Calculated properties

Within r2SCAN+D3(BJ)-ATM, zinc-blende boron phosphide (space group F-43m) (uniaxially strained by +2% along [110], zero transverse strain) is found to have a static ε_r of 8.8. When unstrained BP (zincblende, F-43m) is measured, the static permittivity is 11 (300 K).
Within HSE06 hybrid DFT, AgInGa4Te4Se4 (space group P-42m) is found to have a highest phonon frequency at q = 0 for the cell used in the calculation of 262.6 cm^-1.
Within rMS-RPBEl, cubic manganese monogermanide (space group P2_13) is found to have a total magnetic moment per atom of 1.13 μ_B/atom. In the lab, MnGe (P213) shows a saturation moment per atom of 1 μB (cubic B20 (FeSi type), ceramic, high-field magnetisation).
trigonal Hf2Ta3N4 (space group P-3m1) was studied in SevenNet-0 (machine-learned potential), where its elastic stiffness coefficient c44 equals 73.35 GPa, its Voigt-Reuss-Hill Poisson ratio ν_VRH equals 0.408, its longitudinal sound velocity v_l (polycrystalline) equals 4.882 km/s, its v_t (polycrystal) equals 1.926 km/s and its Debye temperature from elastic constants equals 282.6 K.
TaHfSi2P2 (space group P4mm) was studied in AM05, where its average DOS within approximately ±0.2 eV of the Fermi level equals 0.205 states/eV per atom.
Ge2Sn3 (space group R3m) (+3% biaxial strain in the (0001) plane) was studied in DFT (PBEsol), where its lowest Γ-point phonon frequency excluding acoustic modes (imaginary reported as negative) equals 28.35 cm^-1.
Within DFT (PBEsol), orthorhombic Al3PAs2 (space group Imm2) (under biaxial strain of -3% in the (001) plane) is found to have a total energy per atom referenced to zero strain of 15.10 meV/atom and a mean biaxial stress (tension positive) of -3.748 GPa.
CoPt4Ni (space group P4/mmm) (+1.5% uniaxial strain along [100]) was studied in DFT (PBEsol), where its total magnetic moment per atom equals 0.67 μ_B/atom.
Sr2LaTaO6 (space group C2/m) was studied in SevenNet-0 (machine-learned potential), where its B_0 equals 120 GPa.
Within B1WC, tetragonal Li2CdI4 (space group P-42m) is found to have a theoretical bandgap of 3.57 eV.
tetragonal Ca5Se4Te (space group I4/m) was studied in r2SCAN meta-GGA (remark: doubtful), where its CBM effective mass equals 0.39 mₑ.
triclinic Cd2MgZn3S2Se4 (space group P1) was studied in HSE06 hybrid DFT, where its ρ equals 4.688 g/cm^3, its mean distance to the closest neighbouring atom equals 2.432 Å, its a-axis length equals 7.082 Å, its b lattice parameter equals 7.089 Å, its cell length c equals 7.117 Å and its Zn–neighbour distance averaged over the 4 closest atoms equals 2.449 Å.
Within r2SCAN meta-GGA, orthorhombic ZnHg3Te4 (space group Amm2) is found to have a ρ of 7.258 g/cm^3, a mean distance to the closest neighbouring atom of 2.752 Å, an a-axis length of 4.558 Å, a b lattice parameter of 9.137 Å, a cell length c of 12.94 Å and a mean distance d_avg of the 4 nearest atoms from the Zn site of 2.697 Å.
Within DFT (PBEsol), RbO3 (space group P21) is found to have a lowest Γ-point phonon frequency excluding acoustic modes (imaginary reported as negative) of -95.20 cm^-1.
Within HSE06 hybrid DFT, tetragonal Zn5Al2S8 (space group I-4m2) is found to have a theoretical bandgap of 3.58 eV.
Within r2SCAN+rVV10, CoPtCu10 (space group C2/m) is found to have an average DOS within approximately ±0.4 eV of the Fermi level of 0.339 states/eV per atom, a spin polarisation in the vicinity of the Fermi level of -13.15 %, a largest on-site spin moment of 1.896 Bohr magnetons and an energy relative to the composition-weighted average of PtCu5 and CoCu5 in their Cmmm forms of 4.964 meV/atom.